First-principles data

r2SCAN run on tungsten (W) [Im-3m, no. 229] finished: E_form = 0.00 eV/atom
HSE06 run on Zn2PdRe2TeO14 [P-31c, no. 163] finished: calculated band gap with SOC = 3.55 eV
r2SCAN run on Ti3O3N2 [Cmcm, no. 63] finished: theoretical density = 3.99 g/cm³, energy above the convex hull of competing phases = 14 meV atom⁻¹, cohesive energy of the solid = 6.62 eV/atom
r2SCAN run on Nb7MoCo8Sn8 [F-43m, no. 216] finished: net magnetization = 0.00 μB per atom
r²SCAN, quasi-harmonic to first order run on MgNbIrZn [F-43m, no. 216] finished: α_V/3 at 300 K (r2SCAN) = 9.3 ppm/K, mean α_L (r²SCAN, 300–1000 K) = 9.7 ppm/K, Grüneisen γ (300 K, r²SCAN) = 1.90, constant-volume thermal pressure coefficient at 300 K from the r2SCAN functional = 4.71 MPa/K
r2SCAN run on Sc3Hf6Ti3AsTe23 [P3] finished: net magnetization = 0.00 μB per atom
HSE06 run on ZrTeO4 [P21/c, no. 14] finished: calculated band gap E_g = 4.03 eV
PBEsol run on CuAl31As31I [R3m], compare: mixture finished: V_PBEsol = 22.97 Å³ per atom, PBEsol formation energy = -0.406 eV/atom
HSE06+D3 run on B3AsP2 [Imm2, no. 44] finished: calculated band gap E_g = 1.79 eV
r2SCAN run on PtSi2 (101) surface [Cmce, no. 64] finished: surface energy per unit area = 0.85 J/m^2
r²SCAN+rVV10 run on Na2LiBiO4 [P42/mnm, no. 136] finished: atomic volume = 11.6 Å³ per atom
r2SCAN run on WRePt2 (101) surface [Pmm2, no. 25] finished: surface energy per unit area = 2.65 J/m^2
r2SCAN run on Ag3Ni2O6 [P63/mcm] finished: theoretical density = 6.97 g/cm³, energy above the convex hull of competing phases = 127 meV atom⁻¹, cohesive energy of the solid = 3.67 eV/atom, N(E_F) = 0.50 per eV per atom
r2SCAN run on calcium hexaborate (CaB6O10) [P213, no. 198] finished: E_form = -2.68 eV/atom
r²SCAN+U run on barium molybdate (BaMoO4) [Pna21, no. 33] (remark: without LO-TO splitting) finished: highest-frequency Γ mode without LO–TO splitting = 919 cm-1 [observed: BaMoO4 (I41/a): highest zone-centre phonon 892 cm⁻¹ (spontaneous Raman)]
r²SCAN+rVV10 run on MgZn4O5 [P42/m] finished: net magnetization = 0.00 μB per atom
r2SCAN run on Sc3Hf2Sn3 (0001) surface [P63/mcm, no. 193] (remark: on (0001), C next to Hf, H to Hf and Sc) finished: CH4 dissociated-state energy with the fragments next to each other (r2SCAN meta-GGA) = -1.08 eV
r2SCAN run on Ni4Pt7 (20-1) surface [P-1, no. 2] finished: work function φ = 5.16 eV
r2SCAN run on Y2BiO2 [P-3m1], (01-12) surface finished: surface energy per unit area = 0.88 J/m^2
r2SCAN run on Gd7Ti5O20 [Pmc21, no. 26] (remark: the magnetic order is undecided) finished: maximum local magnetic moment = 6.86 μ_B, net magnetization = 0.00 T, energy change from FM to the most stable non-FM ordering = -3 meV per magnetic atom
r2SCAN run on TaNb [P42/mmc], (212) surface finished: surface energy per unit area = 2.58 J/m^2
r2SCAN run on Sr3NiCu2 [Pnma], (101) surface, no spin finished: work function φ = 2.30 eV
PBEsol run on SrHf2N3 [P-3m1, no. 164] finished: atomic volume = 13.0 Å³ per atom
r2SCAN run on gamma-tellurium dioxide (100) surface [P212121, no. 19] finished: surface energy per unit area = 0.39 J/m^2
r2SCAN run on Ta2Re2C2N [P63/mmc, no. 194] finished: atomic volume = 11.3 Å³ per atom
r2SCAN run on Ti2Al2N [R-3m] finished: calculated band gap E_g = 0.00 eV
r²SCAN+rVV10 run on KLiTlMgSbSe4 (0001) surface [R3m, no. 160] (remark: may be polar) finished: surface energy per unit area = 0.71 J/m^2
r2SCAN run on La2MgSnO6 [P21/c] finished: theoretical density = 6.61 g/cm³, energy above the convex hull of competing phases = -13 meV atom⁻¹, cohesive energy of the solid = 6.06 eV/atom
r²SCAN+rVV10 run on CaY7Si8Te24 [R3] (remark: the magnetic order is undecided) finished: maximum local magnetic moment = 0.07 μ_B, net magnetization = 0.01 T, abs((N_↑ − N_↓)/(N_↑ + N_↓)) at E_F = 91 %
r2SCAN run on Ba2LuHfHO5 [P4/mmm] finished: theoretical density = 7.81 g/cm³, cohesive energy of the solid = 6.27 eV/atom
r2SCAN run on W6Re2AuC7 [P-6m2, no. 187] finished: atomic volume = 11.1 Å³ per atom
HSE06 run on Na2Ba4O5 [P-3m1, no. 164] finished: calculated E_g^dir = 3.64 eV